DFT results

Formula, Symmetry, Case, experiment, Functional, Remark, Result
L12 AgAu3, Pm-3m, +1.5% biaxial strain in the (001) plane, -, GGA-PBE, -, average DOS within approximately ±0.2 eV of the Fermi level 0.254 states/eV per atom; average band velocity magnitude at EF 10.18 10⁵ m/s
Hg3 Mg3 S5 Se1, P3m1, -, -, revPBE, -, electron effective mass 0.10 m_0
Al7 In1 N8, Cm, +0.8% uniaxial deformation along [100], -, PET-OMat-S (machine-learned potential), -, "E_strain 0.646 meV/atom; uniaxial stress (+ tensile, − compressive) 2.283 GPa"
Mo1 S8 W3, Imm2, -1% uniaxial deformation along [100], -, vdW-DF-cx, -, harmonic average of the effective mass of holes over crystal directions 0.659 m_0
Fe8 Ni3 Pt1, P-3m1, -, -, EAM (force field), without LO-TO splitting, top zone-centre optical mode 280 cm⁻¹
Cr1 O6 W1, -, 2D sheet, -, GGA-PBE, doubtful, ionisation energy 9.0 eV
S1 Se1 W1, R3m, -, -, GFN1-xTB (tight binding), -, atomic volume 18 Å3/atom
Hf1 O4 Zr1, I-4m2, -, -, DFT-LDA, -, calculated bandgap energy 4.0 eV
NbRh3, Pm-3m, -, volume 14.43 Å³/atom (diffraction), GGA-PBE, -, atomic volume 15 Å3/atom
Mo2 S8 V1 W1, P3m1, -, -, PBE+D3(BJ), -, mass density 5.529 g cm⁻³; average distance from each atom to its closest neighbor 2.386 angstrom; unit cell dimension a 3.148 angstrom; unit-cell parameter c 23.91 angstrom; mean distance d_avg of the 6 nearest atoms from the V site 2.344 angstrom
Ni1 Pd1 Pt2 Si4, Pm, -0.5% equibiaxial strain in (010), -, DFT-LDA, -, unit cell dimension a 5.392 angstrom; b 3.520 angstrom; unit-cell parameter c 5.824 angstrom; mass density 10.03 g cm⁻³; average distance from each atom to its closest neighbor 2.355 angstrom; shortest Pt–neighbor distance in the first coordination shell 2.334 angstrom
Br3 Li1 Nb1, P63/mmc, -, -, r²SCAN, -, atomic volume 33 Å3/atom
rocksalt NaBr, Fm-3m, "+4.5% biaxial strain parallel to (001), zero out-of-plane strain", -, PW91, -, lowest zone-centre optic mode frequency (negative when imaginary) 80.44 cm⁻¹
Al2 Mg3 S6, R3, -, -, GGA-PBEsol, -, E_f -1.2 eV atom⁻¹
Bi1 Pt1 Y1, F-43m, +0.8% uniaxial deformation along [001], -, MACE-MPA-0+D3(BJ) (machine-learned potential), -, "E_strain 0.508 meV/atom; uniaxial stress (+ tensile, − compressive) 0.819 GPa"
Re1 Ru2 Si2 Y1, Cmmm, -, -, WC, -, average DOS within approximately ±0.2 eV of the Fermi level 0.823 states/eV per atom